Calculated properties

* monoclinic ZnCdCaO3 in P21/m, #11: MVS calculated smallest direct gap 2.252 eV
* tetragonal Co2YGe2 in I4/mmm, #139: PBEsol resistivity at 300 K 17 μΩ cm
* MgPb2I6 in C2/m, +1.5% uniaxial strain along [010]: PET-MAD-S 1.6+D3(BJ) (machine-learned potential) volume 40 Å³ per atom
* Nb2FePtSn2 in I-42d, +3% biaxial strain in the (100) plane: r2SCAN volume 20 Å³ per atom
* Hg3Mg2Zn2Se7 in P1: HSE06 calculated band gap 1.5 eV
* NbRuSi in P-6m2, +1% biaxial strain in the (10-10) plane: HSE06 density of states within about 0.2 eV of the Fermi level 0.384 states/eV per atom, mean Fermi velocity 7.031 10⁵ m/s, energy relative to the unstrained cell 3.402 meV/atom, mean in-plane stress, positive in tension 3.675 GPa
* orthorhombic Ir5Ru in Cmmm, #65, biaxial ε∥ = +2%, (001) plane: WC density of states within about 0.2 eV of the Fermi level 0.917 states/eV per atom
* monoclinic Sc4PAsBi2 in P2/m, #10, at 0.5 GPa: HSEsol+SOC volume 22 Å³ per atom
* ZnPt2In in Pmm2, -0.5% biaxial strain in the (010) plane: LDA (VWN) density of states within about 0.2 eV of the Fermi level 0.270 states/eV per atom, mean Fermi velocity 10.63 10⁵ m/s
* tetragonal B2AlP2As in I-4m2, #119: RS-DDH calculated band gap 1.2 eV
* rhombohedral ZrSHCl in R3m, #160: rVV10 (remark: without LO-TO splitting) top optical phonon 1296 cm⁻¹
* monoclinic TiZrBr8 in P2, #3, using the HfZrBr8 cell parameters: MACE-MPA-0+D3(BJ) (machine-learned potential) (remark: without LO-TO splitting) top optical phonon 327 cm⁻¹
* cubic MgBa2SeO6 in Fm-3m, #225: PBEsol lattice constant a 7.930 Å, density 6.312 g/cm³, mean distance to the nearest neighbour 2.058 Å
* cubic BaKAs in F-43m, #216: r2SCAN density 3.515 g/cm³, mean distance to the nearest neighbour 3.379 Å, lattice constant a 7.803 Å, mean distance from the As site to its 8 nearest neighbours 3.379 Å
* tetragonal NiPtAgW in I-4m2, #119, using the WRhPtNi cell parameters: PBEsol net moment 0.0 μB per atom
* orthorhombic In4PAsSb2 in Pmm2, #25, biaxial ε∥ = -0.5%, (001) plane: PET-OMat-S+D3(BJ) (machine-learned potential) (remark: without LO-TO splitting) top optical phonon 279 cm⁻¹
* monoclinic HgCd3S3Te in Pc, #7: PBEsol mean electron mass 0.07 electron masses
* tetragonal ZnAl in I41/amd, #141: SCAN (remark: doubtful: it includes the strain energy of another functional's geometry) energy of formation 0.0 eV per atom
* tetragonal Ag5Rh in P4/mmm, #123: r2SCAN+rVV10 density of states within about 0.2 eV of the Fermi level 0.555 states/eV per atom, spin polarisation near the Fermi level -41.55 %, largest spin moment on one atom 0.819 μB
* monoclinic PbSn2SiO8 in C2/m, #12: r2SCAN+rVV10 energy of formation -1.9 eV per atom
* orthorhombic AlInAsSb in Pmm2, #25: MACE-MPA-0 (machine-learned potential) volume 29 Å³ per atom
* dehydroxylated pyrophyllite (Al2Si4O11) in P-1, #2, biaxial ε∥ = +0.75%, (001) plane: r2SCAN+D3(BJ) lattice constant a 5.219 Å, lattice constant b 5.225 Å, lattice constant c 9.373 Å, density 2.576 g/cm³, mean distance to the nearest neighbour 1.631 Å, shortest distance from O to its first shell of neighbours 1.611 Å [expt.: Al2Si4O11 (P-1): a = 5.191 Å (powder X-ray diffraction, on the paper's own axes)]
* monoclinic Mo2VNb5 in C2, #5, uniaxially strained by -4.5% along [100]: PET-OMat-S (machine-learned potential) volume 17 Å³ per atom
* orthorhombic TaKO3 in Cmmm, #65: PBEsol lowest optical phonon at the zone centre (negative if imaginary) 47.72 cm⁻¹